Calculated properties

| formula | space group | system | theory | result | lab value |
|---|---|---|---|---|---|
| triclinic C$_{12}$H$_{12}$Cl$_{4}$N$_{2}$Pt | P$\bar{1}$ | - | r²SCAN+D3(BJ) | crystallographic density D$_{x}$ 2.439 g/cm3; mean nearest-neighbor separation 1.295 Å; cell length a 6.747 Å; lattice parameter b 7.134 Å; c 8.126 Å; Pt-site bond length averaged over the 4 nearest neighbours 2.317 Å | - |
| hexagonal ordered ZrIrIn$_{0.5}$Al$_{0.5}$ | P$\bar{6}$m2 | - | AM05 | E$_{f}$ -0.6 eV per atom | - |
| triclinic Zn$_{2}$In$_{2}$GaGe | P1 | - | DFT (PBEsol) | DOS near E$_{F}$ (about ±0.4 eV) 0.356 states/eV per atom | - |
| tetragonal Ba$_{2}$ZnF$_{6}$ | I4/mmm | biaxial ε$_{∥}$ = -2%, (110) plane | PET-OMAD-S+D3(BJ) (machine-learned potential) | E$_{strained}$ − E$_{unstrained}$ 3.366 meV per atom; direction-averaged in-plane stress σ$_{ip}$ (positive for tension) -1.877 GPa | - |
| tetragonal VPt$_{8}$ | I4/mmm | - | DFT (PBEsol) | optical reflectance for 589 nm light 75.60 %; index of refraction at 589 nm 2.596; index of refraction at 193 nm 1.293; extinction coefficient κ (λ = 193 nm) 1.526 | - |
| rhombohedral sulphur | - | at 1 GPa | r²SCAN+D3(BJ) | lowest ω$_{opt}$(Γ) (< 0 if imaginary) 105.4 cm⁻¹ | - |
| triclinic Ti$_{9}$O$_{17}$ | P$\bar{1}$ | - | r2SCAN meta-GGA | cell length a 5.515 Å; lattice parameter b 7.127 Å; c 14.74 Å; crystallographic density D$_{x}$ 4.282 g/cm3; mean nearest-neighbor separation 1.905 Å; shortest O–X distance (X in the first shell) 1.828 Å | a = 5.524 Å (X-ray diffraction, on the paper's own axes) |
| trigonal Cd$_{3}$Mg$_{3}$S$_{2}$Se$_{4}$ | P3m1 | -3% [11$\bar{2}$0] uniaxial strain | DFT (PBEsol) | hole conductivity effective mass (directional harmonic mean) 0.428 m₀; E$_{strained}$ − E$_{unstrained}$ 3.496 meV per atom; uniaxial stress σ (positive in tension) -1.392 GPa | - |